DFT results

| crystal | space group | theory | volume [Å³/atom] | experiment |
|---|---|---|---|---|
| TiCoRh<sub>4</sub>Zn<sub>2</sub> | P4/mmm, #123 | r2SCAN | 13.5 | - |
| CH8AsN3O4 | P21/c | r2SCAN+rVV10 | 9.0 | volume 9.58 Å³/atom (295 K, diffraction) |
| Ti2TaRu | P4/mmm | r2SCAN | 15.9 | - |
| MgPd<sub>14</sub>Cu | Amm2, #38 | r2SCAN | 14.8 | - |
| BiRh<sub>2</sub>Te<sub>3</sub> | P-3m1, #164 | r2SCAN+rVV10 | 24.5 | - |
| YFe<sub>2</sub>C<sub>2</sub> | I4/mmm, #139 | r2SCAN | 11.2 | - |
| Ca<sub>2</sub>Pd<sub>7</sub> | R-3m, #166 | r2SCAN | 18.2 | - |
| CaPb3Br8 | R-3m | r2SCAN+rVV10 | 34.4 | - |
| KNi(SO<sub>4</sub>)<sub>2</sub> | P-3, #147 | r2SCAN+U | 13.0 | - |
| MgBr<sub>2</sub>·4H<sub>2</sub>O | P2<sub>1</sub>/c, #14 | r2SCAN+rVV10 | 11.5 | - |
| YPd<sub>3</sub>As<sub>2</sub> | C2/m, #12 | r2SCAN | 17.8 | - |
| Rh<sub>3</sub>Pt<sub>3</sub>Zn<sub>2</sub> | Pmmm, #47 | r2SCAN | 14.2 | - |
| ordered Mg<sub>0.2</sub>Zn<sub>0.8</sub>Ni | P4/mmm, #123 | r2SCAN | 12.0 | - |
| Ca<sub>2</sub>Pt<sub>4</sub>P<sub>3</sub> | I-4m2, #119 | r2SCAN | 17.8 | - |
| Pr2ZnGeO6 | R-3 | r2SCAN | 11.7 | - |
| Sr<sub>3</sub>Te<sub>2</sub>Se | Immm, #71 | r2SCAN+rVV10 | 34.8 | - |
| K2TlBr3 | Immm | r2SCAN+rVV10 | 35.3 | - |
| C<sub>6</sub>H<sub>8</sub>CuN<sub>6</sub>O<sub>8</sub> | P2<sub>1</sub>/c, #14 | r2SCAN+rVV10 | 8.8 | volume 9.29 Å³/atom (293 K, diffraction) |
| LaCeTaN<sub>4</sub> | Cmcm, #63 | r2SCAN | 14.6 | - |
| ScTiP<sub>2</sub> | R-3m, #166 | r2SCAN | 17.0 | - |
| Mn<sub>2</sub>NbV<sub>3</sub>(PO<sub>4</sub>)<sub>6</sub> | P1, #1 | r2SCAN+U | 12.6 | - |
| Zr2FeP | Amm2 | r2SCAN | 17.0 | - |
| KRaBiO4 | I4mm | r2SCAN | 17.7 | - |
| Cu2AmO2(PO4)2 | C2/m | r2SCAN | 13.1 | - |